Simulation summary

When stibiocolumbite (NbO4Sb) is calculated with r2SCANh, the energy of formation is -2.30 eV/atom.

In the lab, TbMnO3 (Pnma) shows a volume of 11.43 Å³/atom (diffraction). We ran vdW-DF-cx on TbMnO3 in Pnma and found that its volume is 11.2 Å³/atom.

We ran rev-vdW-DF2 on hexagonal Ge3La5 in P63/mcm, no. 193 and found that its spin moment of La is 0.00 μB.

When AgBr (Fm-3m) is measured, the volume is 24.07 Å³/atom (diffraction). When rock-salt AgBr in Fm-3m (on the r2SCAN structure) is calculated with AFQMC (remark: in a supercell of 8 atoms, carried to the infinite crystal by the RPA), the volume is 23.9 Å³/atom.